{"formula": "Na3YBr6", "sg": "Fm-3m", "xc": "r²SCAN", "lattice parameter a [Å]": 11.13, "D_calc [g/cm^3]": 3.070, "average nearest-neighbor distance ⟨d_NN⟩ [Å]": 2.998, "shortest center-to-vertex distance in the Y coordination polyhedron [Å]": 2.758, "largest Y–ligand distance in the first coordination shell [Å]": 2.758}
{"formula": "MgNiZn", "sg": "Imma", "case": "-2.25% uniaxial strain along [100]", "xc": "GGA-PBEsol", "lattice parameter a [Å]": 4.802, "lattice constant b [Å]": 5.077, "lattice constant c [Å]": 6.837, "D_calc [g/cm^3]": 5.913, "average nearest-neighbor distance ⟨d_NN⟩ [Å]": 2.554, "shortest center-to-vertex distance in the Zn coordination polyhedron [Å]": 2.401}
{"formula": "trigonal ReSnSSe3", "sg": "No. 156", "xc": "PBE+D3(BJ)", "lattice parameter a [Å]": 3.514, "lattice constant c [Å]": 12.11, "D_calc [g/cm^3]": 7.360, "average nearest-neighbor distance ⟨d_NN⟩ [Å]": 2.591, "shortest center-to-vertex distance in the S coordination polyhedron [Å]": 2.437, "largest S–ligand distance in the first coordination shell [Å]": 2.437}
{"formula": "hexagonal MnLiKF4", "sg": "No. 173", "xc": "PBE+U", "lattice parameter a [Å]": 5.591, "lattice constant c [Å]": 9.393}
{"formula": "monoclinic SnSi3C2Ge2", "sg": "No. 6", "xc": "r²SCAN", "lattice parameter a [Å]": 4.934, "lattice constant b [Å]": 3.136, "lattice constant c [Å]": 8.083, "D_calc [g/cm^3]": 4.942, "average nearest-neighbor distance ⟨d_NN⟩ [Å]": 2.084, "β (conventional cell) [°]": 91.22}
{"formula": "monoclinic VNi3AsO8", "sg": "No. 12", "xc": "PBE+U", "lattice parameter a [Å]": 11.47, "lattice constant b [Å]": 6.011, "lattice constant c [Å]": 8.314, "β (conventional cell) [°]": 90.10}
{"formula": "monoclinic VZrSe4", "sg": "No. 7", "case": "(001)-plane biaxial strain: -0.8%", "xc": "GGA-PBEsol", "lattice parameter a [Å]": 6.189, "lattice constant b [Å]": 6.275, "lattice constant c [Å]": 6.595, "D_calc [g/cm^3]": 6.019, "average nearest-neighbor distance ⟨d_NN⟩ [Å]": 2.515, "shortest center-to-vertex distance in the Zr coordination polyhedron [Å]": 2.538}
{"formula": "monoclinic TiGeSiO6", "sg": "No. 3", "case": "-2.4% [001] uniaxial strain", "xc": "r²SCAN", "lattice parameter a [Å]": 5.272, "lattice constant b [Å]": 6.002, "lattice constant c [Å]": 5.292, "D_calc [g/cm^3]": 2.732, "average nearest-neighbor distance ⟨d_NN⟩ [Å]": 1.674, "shortest center-to-vertex distance in the O coordination polyhedron [Å]": 1.612}
{"formula": "monoclinic BiMn2Li2O6", "sg": "No. 12", "xc": "PBE+U", "lattice parameter a [Å]": 5.756, "lattice constant b [Å]": 9.318, "lattice constant c [Å]": 5.472, "β (conventional cell) [°]": 110.4}
{"formula": "orthorhombic Ga2YKSb2", "sg": "No. 25", "case": "4.5 GPa", "xc": "GGA-PBE", "lattice parameter a [Å]": 3.916, "lattice constant b [Å]": 4.237, "lattice constant c [Å]": 9.331, "D_calc [g/cm^3]": 5.480, "average nearest-neighbor distance ⟨d_NN⟩ [Å]": 2.831, "shortest center-to-vertex distance in the Ga coordination polyhedron [Å]": 2.580}
{"formula": "SnSSe", "case": "2D sheet", "xc": "GGA-PBE", "lattice parameter a [Å]": 3.784, "average nearest-neighbor distance ⟨d_NN⟩ [Å]": 2.657, "thickness d from the bottommost to the topmost atom [Å]": 3.075}
{"formula": "Al4Cl7", "sg": "R-3m", "case": "at 4 GPa", "xc": "r²SCAN", "lattice parameter a [Å]": 6.569, "lattice constant c [Å]": 40.43, "D_calc [g/cm^3]": 2.348, "average nearest-neighbor distance ⟨d_NN⟩ [Å]": 2.341, "avg. 1NN shell distance (Al site) [Å]": 2.612}
{"formula": "orthorhombic ordered Ta0.5Nb0.5Al3", "sg": "No. 65", "xc": "GGA-PBEsol", "lattice parameter a [Å]": 5.411, "lattice constant b [Å]": 8.535, "lattice constant c [Å]": 5.411, "D_calc [g/cm^3]": 5.792, "average nearest-neighbor distance ⟨d_NN⟩ [Å]": 2.704, "shortest center-to-vertex distance in the Al coordination polyhedron [Å]": 2.703}
{"formula": "monoclinic Zr5Hf2CN6", "sg": "No. 8", "case": "(001)-plane biaxial strain: -2.4%", "xc": "GGA-PBEsol", "lattice parameter a [Å]": 13.71, "lattice constant b [Å]": 3.140, "lattice constant c [Å]": 8.002, "D_calc [g/cm^3]": 9.416, "average nearest-neighbor distance ⟨d_NN⟩ [Å]": 2.219, "shortest center-to-vertex distance in the Zr coordination polyhedron [Å]": 2.222}
{"formula": "orthorhombic Mo2WNbSe8", "sg": "No. 44", "xc": "PBE+D3(BJ)", "lattice parameter a [Å]": 3.318, "lattice constant b [Å]": 25.23, "lattice constant c [Å]": 5.745, "D_calc [g/cm^3]": 7.598, "average nearest-neighbor distance ⟨d_NN⟩ [Å]": 2.538}
{"formula": "cubic Ti2LaKO6", "sg": "No. 225", "xc": "GGA-PBEsol", "lattice parameter a [Å]": 7.773, "D_calc [g/cm^3]": 5.229, "average nearest-neighbor distance ⟨d_NN⟩ [Å]": 2.104}
{"formula": "Sn2GeSiO8", "sg": "Pm", "xc": "GGA-PBE", "lattice parameter a [Å]": 4.554, "lattice constant b [Å]": 3.041, "lattice constant c [Å]": 9.264, "D_calc [g/cm^3]": 6.033, "average nearest-neighbor distance ⟨d_NN⟩ [Å]": 1.918, "β (conventional cell) [°]": 90.52}
{"formula": "cubic PbZrBa2O6", "sg": "No. 225", "xc": "GGA-PBE", "lattice parameter a [Å]": 8.572, "D_calc [g/cm^3]": 7.056, "average nearest-neighbor distance ⟨d_NN⟩ [Å]": 2.293}
{"formula": "rhombohedral SnBaF6", "sg": "No. 148", "xc": "GGA-PBE", "lattice parameter a [Å]": 6.340, "lattice constant c [Å]": 15.97, "D_calc [g/cm^3]": 3.315, "average nearest-neighbor distance ⟨d_NN⟩ [Å]": 2.072}
{"formula": "hexagonal Li3Sb", "xc": "r²SCAN", "lattice parameter a [Å]": 4.677, "lattice constant c [Å]": 8.322, "D_calc [g/cm^3]": 3.004, "average nearest-neighbor distance ⟨d_NN⟩ [Å]": 2.701, "expt.": "a = 4.701, c = 8.309 Å (α, Na3As type, high-temperature modification), density = 2.96 g/cm³ (α, Na3As type, high-temperature modification)"}
{"formula": "CuPt-ordered GaAs0.5Sb0.5", "xc": "GGA-PBE", "lattice parameter a [Å]": 4.235, "lattice constant c [Å]": 20.75, "D_calc [g/cm^3]": 5.195, "average nearest-neighbor distance ⟨d_NN⟩ [Å]": 2.542}
{"formula": "monoclinic SnZrPb2Se6", "sg": "No. 8", "xc": "r²SCAN", "lattice parameter a [Å]": 13.16, "lattice constant b [Å]": 8.639, "lattice constant c [Å]": 6.037, "D_calc [g/cm^3]": 5.375, "average nearest-neighbor distance ⟨d_NN⟩ [Å]": 2.595, "β (conventional cell) [°]": 98.77}
{"formula": "hexagonal MnPtGa", "sg": "P63/mmc", "case": "spins ferromagnetic", "xc": "GGA-PBE", "lattice parameter a [Å]": 4.355, "lattice constant c [Å]": 5.509, "D_calc [g/cm^3]": 11.73, "average nearest-neighbor distance ⟨d_NN⟩ [Å]": 2.595, "expt.": "MnPtGa (P63/mmc): a = 4.331, c = 5.574 Å (300 K, neutron powder diffraction)"}
{"formula": "tetragonal ZrHfPb2O6", "sg": "No. 99", "xc": "GGA-PBEsol", "lattice parameter a [Å]": 4.110, "lattice constant c [Å]": 16.88, "D_calc [g/cm^3]": 9.086, "average nearest-neighbor distance ⟨d_NN⟩ [Å]": 2.133, "shortest center-to-vertex distance in the Pb coordination polyhedron [Å]": 2.548, "largest Pb–ligand distance in the first coordination shell [Å]": 2.553}